Calculated properties

Hg2GeTe4 (I-42m) by HSE06 -> computed smallest direct gap 1.161 eV, median energy of the optical transitions 3.982 eV [measured: Hg2GeTe4 (I-4): band gap 0.4 eV (polycrystal, Goldsmid-Sharp estimate from the measured Seebeck maximum)]
BaLi2GeSSe3 (P1) by LAK -> computed smallest direct gap 2.233 eV
MgHgSn2P4 (I-4) by HSEsol -> computed smallest direct gap 1.237 eV
GaBP2 (P-4m2) by TASK -> computed smallest direct gap 1.276 eV
Cu2ZnCl4 (I-42m) by HSE03 -> computed smallest direct gap 2.859 eV
Cd4Mg3S2Se5 (R3m) by HSE06 -> computed smallest direct gap 1.266 eV
Hf2ZrSn2Se10 (P-3m1), (0001) biaxial strain, ε = -2% by HSE06+D3 -> computed smallest direct gap 1.604 eV, energy relative to the unstrained cell 9.166 meV/atom, mean in-plane stress, positive in tension -2.973 GPa
Zr2Pt3S5Se5 (P3m1) by sX-LDA -> computed smallest direct gap 0.931 eV